Simulation summary

## In2RhEu (Cmcm, no. 63)
r2SCAN meta-GGA results
spontaneous magnetization: 0.88 T
spin polarization ratio at the Fermi level: 39 %

## ordered K0.2Na0.8Cl (R-3m, no. 166)
HSE06 hybrid DFT results
theoretical minimum direct band gap: 6.45 eV
theoretical band gap including spin-orbit coupling: 6.42 eV

## Pt6AgB3 (Cm)
r2SCAN meta-GGA results
Fermi-level DOS including spin-orbit effects: 0.33 per eV per atom

## half-Heusler AuMnSb
r2SCAN meta-GGA results
cell volume per atom: 22 Å3/atom
measured: volume 21.58 Å³/atom (diffraction)